Calculated properties

When perovskite potassium magnesium trifluoride (Pm3̄m, cubic) is calculated with PBEsol, the average ε∞ is 2.119, the directionally averaged long-wavelength refractive index is 1.456 and the optical anisotropy Δn (ne − no) is 0.000. When it is measured, the electronic permittivity is 1.85 (single crystal, infrared reflectivity at room temperature) and the refractive index is 1.404 (at 632.8 nm).

We ran HSE06@PBE on a (112̄0)-oriented surface of trigonal GaAlP₂ (P3m1, trigonal) (7.6-Å-thick slab) and found that its valence band maximum below the vacuum level is 6.15 eV.